Calculated properties

When tetragonal F5NaORb2Ti (I4mm, No. 107) is calculated with DFT-r2SCAN (remark: doubtful), the hole mass (harmonic mean over directions) is 4.005 m_e.

When monoclinic CsLiMgS2 (C2/m, No. 12) is calculated with DFT-PBEsol (remark: doubtful), the hole mass (harmonic mean over directions) is 1.278 m_e.

When monoclinic ordered Hg0.5Zn0.5S (Cm, No. 8) is calculated with BEEF-vdW, the hole mass (harmonic mean over directions) is 0.201 m_e.

When β-AlCuO2 is calculated with optPBE-vdW (remark: doubtful), the hole mass (harmonic mean over directions) is 5.905 m_e. In experiments on AlCuO2 (delafossite 3R, R-3m), the hole mass is 0.6 m_e (single crystal, in the basal plane, 300 K, ARPES).

We ran DFT-PBEsol on monoclinic I4Li2Mg (C2/m, No. 12) and found that its hole mass (harmonic mean over directions) is 0.676 m_e, its shear modulus (Hill average) is 6.67 GPa, its Young's modulus (Hill average) is 17.37 GPa, its Poisson's ratio (Hill average) is 0.303 and its longitudinal speed of sound in a polycrystal is 2.415 km/s.

When monoclinic Ba2Ga4Se7Te (Pm, No. 6) is calculated with DFT-r2SCAN, the hole mass (harmonic mean over directions) is 0.757 m_e, the highest zone-centre vibration of the computed cell is 285.1 cm⁻¹ and the energy of mixing from BaGa2Te4 and BaGa2Se4 in the Cccm structure is 7.680 meV/atom.

When rhombohedral GaIn3S2Se2 (R3m, No. 160) is calculated with rVV10 (remark: doubtful: the gap is so narrow that the bands may be inverted), the hole mass (harmonic mean over directions) is 0.187 m_e.

When monoclinic Pb2Se3TeZn2 (C2, No. 5) is calculated with DFT-PBEsol (remark: doubtful), the hole mass (harmonic mean over directions) is 0.577 m_e.

We ran DFT-r2SCAN on orthorhombic N5Sc4Y (Immm, No. 71) and found that its hole mass (harmonic mean over directions) is 0.358 m_e, its shear modulus (Hill average) is 154.1 GPa, its Young's modulus (Hill average) is 368.0 GPa, its Poisson's ratio (Hill average) is 0.194 and its longitudinal speed of sound in a polycrystal is 9.354 km/s.

We ran DFT-r2SCAN on trigonal BaBi2Sr2 (P-3m1, No. 164) (remark: doubtful: two programs disagree under PBEsol) and found that its hole mass (harmonic mean over directions) is 0.417 m_e.

When tetragonal Cd3S4Sr (P4/mmm, No. 123) is calculated with AK13, the hole mass (harmonic mean over directions) is 1.041 m_e.

When cubic Ca3SnTe4 (Pm-3m, No. 221) is calculated with DFT-r2SCAN, the hole mass (harmonic mean over directions) is 0.063 m_e.

When trigonal RbRhTe2 (P-3m1, No. 164) is calculated with TASK, the hole mass (harmonic mean over directions) is 0.990 m_e.

When tetragonal AlO4RbSi (I-4, No. 82) is calculated with DFT-PBEsol (remark: doubtful), the hole mass (harmonic mean over directions) is 1.939 m_e.

We ran rSCAN on cubic ordered Sr0.75Ca0.25S (Pm-3m, No. 221) and found that its hole mass (harmonic mean over directions) is 0.543 m_e.

When monoclinic Bi2MgO6 (C2/m, No. 12) is calculated with DFT-r2SCAN (remark: doubtful), the hole mass (harmonic mean over directions) is 2.662 m_e.

We ran DFT-PBEsol on MgCd4S2Se3 (R3m) and found that its hole mass (harmonic mean over directions) is 0.250 m_e, its shear modulus (Hill average) is 16.15 GPa, its Young's modulus (Hill average) is 44.06 GPa, its elastic constant C11 is 80.98 GPa and its elastic constant C12 is 43.09 GPa.

We ran TASK on B2NP (R3m) and found that its hole mass (harmonic mean over directions) is 0.257 m_e.

When rhombohedral Al3As3Ga4P4 (R3m, No. 160) is calculated with TASK, the hole mass (harmonic mean over directions) is 0.301 m_e.

We ran TASK on rhombohedral ordered In0.25Ga0.75Sb (R3m, No. 160) (remark: doubtful: the gap is so narrow that the bands may be inverted) and found that its hole mass (harmonic mean over directions) is 0.059 m_e.

When orthorhombic AgRbSe2Zn (Cmme, No. 67) is calculated with HISS (remark: doubtful), the hole mass (harmonic mean over directions) is 0.604 m_e.

When AlGa3SbAs3 (Pm) is calculated with DFT-r2SCAN, the hole mass (harmonic mean over directions) is 0.151 m_e.

When tetragonal Al2CO (I-42d, No. 122) is calculated with DFT-PBEsol, the hole mass (harmonic mean over directions) is 1.279 m_e, the shear modulus (Hill average) is 77.75 GPa, the Young's modulus (Hill average) is 200.6 GPa, the elastic constant C11 is 196.9 GPa and the elastic constant C12 is 147.6 GPa.

We ran DFT (LDA) on cubic GeHfIrLi (F-43m, No. 216) and found that its hole mass (harmonic mean over directions) is 0.615 m_e, its shear modulus (Hill average) is 78.77 GPa, its Young's modulus (Hill average) is 205.9 GPa, its elastic constant C11 is 238.4 GPa and its elastic constant C12 is 147.6 GPa.

When Cu4Si2S4TeSe (Cm) is calculated with PBEsol+D3(BJ) (remark: doubtful), the hole mass (harmonic mean over directions) is 0.316 m_e.

We ran BEEF-vdW on Zr2S4Br3Cl (P1) and found that its hole mass (harmonic mean over directions) is 2.513 m_e.

When rhombohedral BaMgTe2 (R-3m, No. 166) is calculated with DFT-r2SCAN, the hole mass (harmonic mean over directions) is 0.343 m_e.

We ran DFT-PBEsol on cubic HgK2Se (Fm-3m, No. 225) and found that its hole mass (harmonic mean over directions) is 0.519 m_e, its shear modulus (Hill average) is 12.23 GPa, its Young's modulus (Hill average) is 30.67 GPa, its elastic constant C11 is 33.20 GPa and its elastic constant C12 is 14.56 GPa.

We ran DFT-PBEsol on monoclinic Au2Cs2Se5Te (C2, No. 5) and found that its hole mass (harmonic mean over directions) is 0.462 m_e, its shear modulus (Hill average) is 7.63 GPa, its Young's modulus (Hill average) is 19.93 GPa, its highest zone-centre vibration of the computed cell is 231.7 cm⁻¹, its energy of mixing from CsAuSe3 and CsAuTe3 in the C2/c structure is -3.773 meV/atom and its Poisson's ratio (Hill average) is 0.306.

We ran TASK on monoclinic GaN6Sc5 (P2/m, No. 10) and found that its hole mass (harmonic mean over directions) is 0.403 m_e.

We ran rVV10 on monoclinic HI2Tl (C2/c, No. 15) and found that its hole mass (harmonic mean over directions) is 0.824 m_e, its shear modulus (Hill average) is 3.08 GPa, its Young's modulus (Hill average) is 8.61 GPa and its Poisson's ratio (Hill average) is 0.397.

When SnTiF6 (Fm-3m) is calculated with DFT-r2SCAN, the hole mass (harmonic mean over directions) is 0.661 m_e.